* trigonal Ba3CaCo2O8 (P-3m1, No. 164): MACE-MPA-0 (machine-learned potential) (remark: not the ground state; without LO-TO splitting) highest zone-center phonon frequency 745 cm-1
* Ti4Nb5 (P-3m1): PET-MAD-S 1.6 (machine-learned potential) (remark: without LO-TO splitting) highest zone-center phonon frequency 216 cm-1
* monoclinic benzene (C6H6), at 1.5 GPa: PET-OMAD-S+D3(BJ) (machine-learned potential) (remark: without LO-TO splitting) highest zone-center phonon frequency 3104 cm-1
* trigonal Sn6Ge5C (P3m1, No. 156): PET-MAD-S 1.6 (machine-learned potential) (remark: without LO-TO splitting) highest zone-center phonon frequency 545 cm-1
* tetragonal NbPt2Ni (I4/mmm, No. 139): r2SCAN (remark: without LO-TO splitting) highest zone-center phonon frequency 204 cm-1
* orthorhombic K2UO4 (Cmmm, No. 65): GAM (remark: without LO-TO splitting) highest zone-center phonon frequency 668 cm-1
* Sr4Al5La (P4/mmm): PBEsol (remark: without LO-TO splitting) highest zone-center phonon frequency 194 cm-1
* monoclinic Ta5Ni (C2/m, No. 12): EAM (force field) (remark: without LO-TO splitting) highest zone-center phonon frequency 192 cm-1
* SrSi2-type BaSi2, -0.75% biaxial strain in the (001) plane: PBEsol (remark: without LO-TO splitting) highest zone-center phonon frequency 374 cm-1; vs experimental value: BaSi2 (orthorhombic, Pnma): highest zone-centre phonon = 486 cm⁻¹ (film, Raman microscopy)
* trigonal Sc2CuAl3 (P3m1, No. 156): PBEsol (remark: without LO-TO splitting) highest zone-center phonon frequency 401 cm-1
* ScSeCl (Pmmn): rev-vdW-DF2 (remark: without LO-TO splitting) highest zone-center phonon frequency 315 cm-1
* orthorhombic Sc2TaCo (Imm2, No. 44): HSE06 (remark: without LO-TO splitting) highest zone-center phonon frequency 281 cm-1
* trigonal TaW4MoP6 (P3m1, No. 156): PET-MAD-S 1.6 (machine-learned potential) (remark: without LO-TO splitting) highest zone-center phonon frequency 514 cm-1
* La8Bi2Te4SeS (C2/m): PET-OMat-S (machine-learned potential) (remark: without LO-TO splitting) highest zone-center phonon frequency 209 cm-1
* orthorhombic MnRh5 (Cmmm, No. 65): MACE-MPA-0 (machine-learned potential) (remark: without LO-TO splitting) highest zone-center phonon frequency 213 cm-1
* Li2HAsS4 (P1): MACE-MPA-0 (machine-learned potential) (remark: without LO-TO splitting) highest zone-center phonon frequency 2381 cm-1